First-principles data

[optB86b-vdW] B19 TiAu martensite: density of states within about 0.2 eV of the Fermi energy = 0.925 states/eV per atom, Fermi velocity averaged over the Fermi surface = 2.925 10⁵ m/s, spin polarization near the Fermi level = 15.53 %, largest local magnetic moment (spin contribution) = 0.675 μ_B [measured: ordered moment = 0.15 μB (orthorhombic Pmma, for Ti, neutron diffraction)]